compound & space group & functional & volume [Å³ per atom] & expt. \\
\hline
sodium thallium sulfide (NaTlS$_{2}$) & P6$_{3}$/mmc, #194 & r²SCAN & 22.6 & - \\
CeOF$_{2}$ & Pna2$_{1}$, #33 & r²SCAN & 13.1 & - \\
Na$_{2}$(N$_{3}$)Br & P2$_{1}$/c, #14 & r²SCAN+rVV10 & 17.9 & - \\
wurtzite-stannite Cu$_{2}$CdGeS$_{4}$ & Pmn2$_{1}$, #31 & r²SCAN & 19.8 & volume 19.85 Å³/atom (diffraction) \\
Ca3PtTl & Pmc21 & r²SCAN & 28.0 & - \\
intermetallic LaMnPb & P4/nmm, #129 & r²SCAN & 27.4 & - \\
In$_{2}$CrTe$_{3}$S & Pmmn, #59 & r²SCAN & 33.2 & - \\
NaBiSe2 & R-3m & r²SCAN+rVV10 & 26.4 & - \\
potassium rhenium nitride (KReN$_{2}$) & P6$_{3}$/mmc, #194 & r²SCAN+rVV10 & 11.8 & - \\
Lu$_{2}$OSe$_{2}$ & Pnma, #62 & r²SCAN+rVV10 & 20.4 & - \\
P$_{2}$O$_{2}$Cl$_{2}$F$_{2}$ & P$\bar{1}$, #2 & r²SCAN+D4 & 19.0 & - \\
yttrium bismuth selenide (YBiSe$_{3}$) & Cmc2$_{1}$, #36 & LDA & 27.1 & - \\
magnesium indium gallium telluride (MgInGaTe$_{4}$) & I$\bar{4}$, #82 & r²SCAN+rVV10 & 33.9 & - \\
rubidium chromium fluoride (Rb$_{3}$CrF$_{6}$) & Fm$\bar{3}$m, #225 & r²SCAN+U+rVV10 & 18.0 & - \\
MoO(P$_{2}$O$_{7}$) & P1, #1 & r²SCANh & 13.7 & - \\
Cs2PbBr6 & Fm-3m & PBE & 40.5 & - \\